ZrTaSi [Pnma] by r2SCAN => magnetization M 0.00 Bohr magnetons per atom
Mg₂HfZr₂ [R3̄m] by r2SCAN => magnetization M 0.00 Bohr magnetons per atom
Ag₂CdSiSe₄ [Pmn2₁] by HSE06 => magnetization M 0.00 Bohr magnetons per atom
La₃Ni₄P₄O₂ [I4/mmm] by PBEsol => magnetization M 0.00 Bohr magnetons per atom
Ni₂Ir [Cmcm] by r2SCAN => magnetization M 0.65 Bohr magnetons per atom
SiCH₄Br [Pbca] by HSE06 => magnetization M 0.00 Bohr magnetons per atom
Ca₃SnSe₄ [R3̄m] by r2SCAN+rVV10 => magnetization M 0.00 Bohr magnetons per atom
Zr₂₃S₃₂ [P1] by r2SCAN => magnetization M 0.00 Bohr magnetons per atom
AgZn3InS5 [P21] by r2SCAN => magnetization M 0.00 Bohr magnetons per atom
ZnGeTeO6 [P-31c] by HSE06 => magnetization M 0.00 Bohr magnetons per atom
Sr₂BeP₂ [Cmc2₁] by r2SCAN => magnetization M 0.00 Bohr magnetons per atom
Al₂WO₆ [P3̄1m] by HSE06 => magnetization M 0.00 Bohr magnetons per atom
mitrofanovite Pt₃Te₄ [R3̄m] by r2SCAN+D4 => magnetization M 0.00 Bohr magnetons per atom
Tb(CN₂)F [Cmcm] by HSE06 (remark: 4f moments left out) => magnetization M 0.00 Bohr magnetons per atom
spinel CuTi₂S₄ by r2SCAN+rVV10 => magnetization M 0.10 Bohr magnetons per atom
U₃Fe₂Ge₇ [Cmmm] by r2SCAN => magnetization M 0.38 Bohr magnetons per atom; vs experiment: net moment = 0.275 μB/atom (at 2 K, by magnetisation measurements, on a single crystal)
K₂BaNb₂O₇ [I4/mmm] by r2SCAN => magnetization M 0.00 Bohr magnetons per atom
Ba₇La₁₆Cu₄CoPt₄O₄₀ [P1] by HSE06 (remark: the magnetic order is undecided) => magnetization M 0.01 Bohr magnetons per atom
ordered Ba₀.₁₂₅Sr₀.₈₇₅Bi₂O₆ [P3̄1m] by HSE06 => magnetization M 0.00 Bohr magnetons per atom
Sn5Te6 [R-3m] by HSE06 => magnetization M 0.00 Bohr magnetons per atom
zinc-blende HgTe by HSE06+D3 => magnetization M 0.00 Bohr magnetons per atom
TiNb₂O₆ [P321] by r2SCAN => magnetization M 0.22 Bohr magnetons per atom
YZrGe [P4/nmm] by r2SCAN+rVV10 => magnetization M 0.00 Bohr magnetons per atom
Sr24Hf5SbO36 [P-3] by r2SCAN0 (remark: the magnetic order is undecided) => magnetization M 0.02 Bohr magnetons per atom
Mn(BF₄)F [Pnma] by r2SCAN+U => magnetization M 0.00 Bohr magnetons per atom
Ba3Sb2S7 [C2/c] by r2SCAN+rVV10 => magnetization M 0.00 Bohr magnetons per atom
Ti₄V₇MoO₂₈ [P1] by HSEsol => magnetization M 0.03 Bohr magnetons per atom
TbNb₂Al₄ [I4/mmm] by r2SCAN (remark: 4f moments left out) => magnetization M 0.00 Bohr magnetons per atom
Ge₃₂PSe₃₁ [Pm3̄m] by r2SCAN => magnetization M 0.00 Bohr magnetons per atom
ordered MgTe₀.₅Se₀.₅ [I4̄2d] by HSE06+D3 => magnetization M 0.00 Bohr magnetons per atom
AlVO₄ [P1̄] by HSE06 => magnetization M 0.00 Bohr magnetons per atom
BiInO₃ [Pna2₁] by r2SCAN => magnetization M 0.00 Bohr magnetons per atom